Calculated properties

PET-OMAD-S (machine-learned potential) gives intermetallic Mg₄Pt₂InAl (space group P6̄m2, No. 187) (remark: without LO-TO splitting) a highest Γ-point phonon frequency of 309 cm⁻¹. GGA-PBEsol gives ZrCo2Zn (space group Fm-3m) (remark: without LO-TO splitting) a highest Γ-point phonon frequency of 241 cm⁻¹. PET-OMat-S (machine-learned potential) predicts that Hg₄SeTe₃ (space group Pm, No. 6) (remark: without LO-TO splitting) has a highest Γ-point phonon frequency of 146 cm⁻¹. EAM (force field) gives intermetallic Cu₆MgAl (space group Fm3̄m, No. 225) (constrained to the Pt₆MgAl lattice) (remark: without LO-TO splitting) a highest Γ-point phonon frequency of 328 cm⁻¹. GGA-PBEsol predicts that intermetallic Nb₂MoZn (space group P4/mmm, No. 123) (uniaxially strained by -2.25% along [110]) (remark: without LO-TO splitting) has a highest Γ-point phonon frequency of 256 cm⁻¹. Measurements on ZnSe (zinc blende, F-43m) find a highest zone-centre phonon of 205 cm⁻¹ (powder, 300 K, Raman scattering). GGA-PBEsol gives zinc selenide (ZnSe) (space group P3m1, No. 156) (remark: without LO-TO splitting) a highest Γ-point phonon frequency of 245 cm⁻¹. Stillinger-Weber (force field) gives Cd₂Zn₃S₃Se₂ (space group Imm2, No. 44) (remark: without LO-TO splitting) a highest Γ-point phonon frequency of 443 cm⁻¹. SevenNet-0 (machine-learned potential) gives Li2CdSnSe2Te2 (space group C2) (remark: without LO-TO splitting) a highest Γ-point phonon frequency of 311 cm⁻¹. MACE-MPA-0 (machine-learned potential) gives magnesium cadmium palladium silicide (MgCdPd₃Si) (space group R3m, No. 160) (uniaxially strained by -0.8% along [11̄00]) (remark: without LO-TO splitting) a highest Γ-point phonon frequency of 332 cm⁻¹. PET-OMat-S (machine-learned potential) gives InAl₂B₂As₅ (space group R3m, No. 160) (+3.38% [112̄0]/[0001] shear strain) (remark: without LO-TO splitting) a highest Γ-point phonon frequency of 613 cm⁻¹. r2SCAN meta-GGA gives intermetallic TaPd₂ (space group Immm, No. 71) (+3.6% (001) biaxial strain, out-of-plane dimension fixed) (remark: without LO-TO splitting) a highest Γ-point phonon frequency of 186 cm⁻¹. DFT-LDA predicts that yttrium aluminum oxide (YAlO₃) (space group P2₁/m, No. 11) (remark: without LO-TO splitting) has a highest Γ-point phonon frequency of 786 cm⁻¹. In the lab, ZnGa2O4 (Fd-3m) shows a highest zone-centre phonon of 714 cm⁻¹ (Raman). HISS gives ZnGa2O4 (space group Cmcm) (remark: without LO-TO splitting) a highest Γ-point phonon frequency of 709 cm⁻¹. GGA-PBEsol gives barium scandium zirconium oxide (Ba₃Sc₂ZrO₉) (space group P3̄m1, No. 164) (remark: without LO-TO splitting) a highest Γ-point phonon frequency of 708 cm⁻¹. GFN1-xTB (tight binding) predicts that Pb3ZnSe3Te (space group R3m) (remark: without LO-TO splitting) has a highest Γ-point phonon frequency of 182 cm⁻¹. Experiment gives unstrained ZrC (Fm-3m) a zone-centre TO phonon of 13 THz (zone-centre optical mode, TO and LO not distinguished). HSE06 hybrid DFT gives rock-salt ZrC (-1.5% equibiaxial strain in (110)) (remark: without LO-TO splitting) a highest Γ-point phonon frequency of 454 cm⁻¹. In the lab, LuPO4 (I41/amd) at ambient pressure shows a highest zone-centre phonon of 1069 cm⁻¹ (single crystal, polarized micro-Raman at room temperature). GGA-PBEsol gives zircon-type LuPO₄ (pressure: 4 GPa) (remark: without LO-TO splitting) a highest Γ-point phonon frequency of 1070 cm⁻¹. r2SCAN meta-GGA gives iron boride (FeB) (space group P6̄m2, No. 187) (+0.75% equibiaxial strain in (112̄0)) (remark: without LO-TO splitting) a highest Γ-point phonon frequency of 621 cm⁻¹. MACE-MPA-0 (machine-learned potential) gives intermetallic HfTiNb₆ (space group Cmmm, No. 65) (remark: without LO-TO splitting) a highest Γ-point phonon frequency of 184 cm⁻¹. r2SCAN meta-GGA predicts that intermetallic LaPt₂Au (space group P4/mmm, No. 123) (remark: without LO-TO splitting) has a highest Γ-point phonon frequency of 156 cm⁻¹. r2SCAN meta-GGA predicts that cesium scandium sulfide (CsScS₂) (space group C2/c, No. 15) (remark: without LO-TO splitting) has a highest Γ-point phonon frequency of 423 cm⁻¹. HSE06 hybrid DFT predicts that NaLaHf2O6 (space group R3) (remark: without LO-TO splitting) has a highest Γ-point phonon frequency of 816 cm⁻¹. GGA-PBEsol predicts that intermetallic TiMo (space group Imma, No. 74) (remark: without LO-TO splitting) has a highest Γ-point phonon frequency of 272 cm⁻¹. Experiment gives KTaO3 (Pm-3m) a highest zone-centre phonon of 543 cm⁻¹ (powder, 300 K, infrared reflectivity). r2SCAN meta-GGA predicts that KTaO3 (space group Pm-3m) (started as Pm-3m) (remark: without LO-TO splitting) has a highest Γ-point phonon frequency of 534 cm⁻¹. Measurements on unstrained Lu2O3 (Ia-3) find a highest zone-centre phonon of 612 cm⁻¹ (Raman). r2SCAN meta-GGA gives lutetium oxide (Lu₂O₃) (space group Pnma, No. 62) (constrained to the Y₂O₃ lattice) (remark: without LO-TO splitting) a highest Γ-point phonon frequency of 582 cm⁻¹. GGA-PBEsol gives BeAg2SiS4 (space group I-4) (remark: without LO-TO splitting) a highest Γ-point phonon frequency of 527 cm⁻¹. SevenNet-0 (machine-learned potential) predicts that zinc titanium fluoride (ZnTiF₆) (space group Fm3̄m, No. 225) (remark: without LO-TO splitting) has a highest Γ-point phonon frequency of 628 cm⁻¹. GGA-PBEsol gives sodium cadmium fluoride (Na₃CdF₆) (space group R3, No. 146) (remark: without LO-TO splitting) a highest Γ-point phonon frequency of 388 cm⁻¹. r2SCAN meta-GGA gives Al3NP2 (space group P3m1) (remark: without LO-TO splitting) a highest Γ-point phonon frequency of 692 cm⁻¹. BEEF-vdW predicts that Ba2LuTaO6 (space group Fm-3m) (remark: without LO-TO splitting) has a highest Γ-point phonon frequency of 792 cm⁻¹. GGA-PBEsol gives L21 ZrPd₂Al (+1% equibiaxial strain in (001)) (remark: without LO-TO splitting) a highest Γ-point phonon frequency of 252 cm⁻¹. MACE-MPA-0 (machine-learned potential) gives PbS2 (space group Fd-3m) (remark: without LO-TO splitting) a highest Γ-point phonon frequency of 266 cm⁻¹.